Calculated properties

LDA gives TiW2HfSi4 (Pmm2) a ΔHf of -0.31 eV per atom.
PBE gives LuNbO4 (P-4m2) an atomic volume of 11.5 Å³ per atom.
PET-MAD-S 1.6 (machine-learned potential) gives fluorite CdF2 an atomic volume of 13.0 Å³ per atom. In the lab, CdF2 (Fm-3m) shows a volume of 13.03 Å³/atom (diffraction).
LDA predicts that CdNiPCl (I-4m2) has a computed energy band gap of 0.00 eV.
PET-MAD-S 1.6+D3(BJ) (machine-learned potential) gives cubic AlSb an atomic volume of 29.1 Å³ per atom. As measured, AlSb (F-43m) has a volume of 28.86 Å³/atom (diffraction).
PBE predicts that cubic Fe3Ni20B6 (Fm-3m, No. 225) has a ΔHf of -0.23 eV per atom.
PBEsol gives hexagonal TaV2C3 (P-6m2, No. 187) a density of states within about 0.4 eV of the Fermi energy of 0.565 states/eV per atom.
PBE predicts that InGaSb2 (P3m1) (+2% biaxial strain in the (0001) plane, other dimensions held) has an E(ε) − E(0) of 7.806 meV/atom and an average in-plane stress (tensile positive) of 1.766 GPa.
rev-vdW-DF2 gives monoclinic Pd2Se3S (P2_1, No. 4) (+1% equibiaxial strain in (001)) an atomic volume of 20.8 Å³ per atom.
PBE gives rhombohedral GdAlO3 (R-3c, No. 167) (+2% axial strain in the [1-100] direction) (remark: doubtful: the cells may differ in a second way, such as a distortion that only some of them made, so their differences needn't come from the stated change) an atomic volume of 10.7 Å³ per atom. Experiment gives unstrained GdAlO3 (Pnma) a volume of 10.38 Å³/atom (295 K, diffraction).
GW (G₀W₀@PBE) predicts that cubic diamond (C) (-1% equibiaxial strain in (001)) has a computed energy band gap of 5.41 eV. Experimentally, unstrained C (diamond, Fd-3m) has a band gap of 5.5 eV (298 K).
PBE gives CrNiCl6 (R3) (remark: not the ground state; doubtful: the run may have ended in a false, metastable or unconverged electronic or spin state) a net magnetic moment μ of 0.00 Bohr magnetons per atom.
PBE gives AuCu2Sn3 (Cm) (+0.75% biaxial strain in the (001) plane) a density of states within about 0.4 eV of the Fermi energy of 0.383 states/eV per atom, an E(ε) − E(0) of 0.720 meV/atom and an average in-plane stress (tensile positive) of 0.776 GPa.
PBEsol+D3(BJ) gives a sheet of BSb a lowest Γ-point phonon frequency excluding acoustic modes (imaginary reported as negative) of 113.9 cm-1.
r2SCAN predicts that tetragonal NbTaC2 (P4/mmm, No. 123) has a lowest Γ-point phonon frequency excluding acoustic modes (imaginary reported as negative) of 178.0 cm-1.
r2SCAN predicts that monoclinic GeSi3O8 (P2/m, No. 10) has a mh* (harmonic average over directions) of 1.258 m_e.
PBE gives trigonal PbSi3 (P-3m1, No. 164) a density of states within about 0.2 eV of the Fermi energy of 0.164 states/eV per atom.
PBEsol predicts that hexagonal YRu3SnSi (P-6m2, No. 187) (+3.6% equibiaxial strain in (0001)) (remark: doubtful) has a density of states within about 0.2 eV of the Fermi energy of 1.093 states/eV per atom.
HSE06@PBE gives WSeS (P-3m1) a computed lowest direct bandgap of 1.417 eV. Measurements on WSeS (alloy, P63/mmc) find an optical gap of 1.77 eV (1 layer, micro-photoluminescence peak).
PBE predicts that monoclinic Au4Ag (C2/m, No. 12) (+1% axial strain in the [010] direction) has a density of states within about 0.2 eV of the Fermi energy of 0.270 states/eV per atom.
r2SCAN gives tetragonal LaBiAl2O6 (I-42m, No. 121) an atomic volume of 10.8 Å³ per atom.
HSE06@PBE gives triclinic Li2BiAsF12 (P-1, No. 2) (+1% axial strain in the [001] direction) a computed energy band gap of 4.90 eV.
PBE gives orthorhombic PbAl2HfO6 (Imm2, No. 44) (-1% equibiaxial strain in (010)) a computed energy band gap of 3.01 eV.
PBEsol gives rhombohedral Mn2NiCu (R3m, No. 160) a density of states within about 0.2 eV of the Fermi energy of 1.231 states/eV per atom and a Fermi-surface average of vF of 2.430 10⁵ m/s.